Simulation summary

| Compound | Space group | System | Method | Remark | Average volume per atom [Å³ per atom] | observed |
|---|---|---|---|---|---|---|
| AgF | #194 | - | HSE06 | doubtful: it relaxed to a cell whose proportions differ from the given one's by over 8% | 15.2 | AgF (Fm-3m): volume = 14.89 Å³/atom (diffraction) |
| ScPt2Zn3 | P6/mmm | - | LDA | - | 15.4 | - |
| CoCu5 | C2/m | - | PBEsol | - | 11.2 | - |
| ZrPdZnIn | #44 | - | PET-OMAD-S (machine-learned potential) | - | 17.4 | - |
| Ba3PtO4 | I4/mmm | -1% biaxial strain in the (001) plane | HSE06 | - | 17.9 | - |
| Zr2N | #164 | - | BEEF-vdW | - | 16.5 | - |
| M-type LuTaO4 | C2/c | - | optPBE-vdW | - | 12.2 | LuTaO4 (P2/c): volume = 11.92 Å³/atom (diffraction) |
| NbNi2 | P6/mmm | - | LDA | - | 12.3 | - |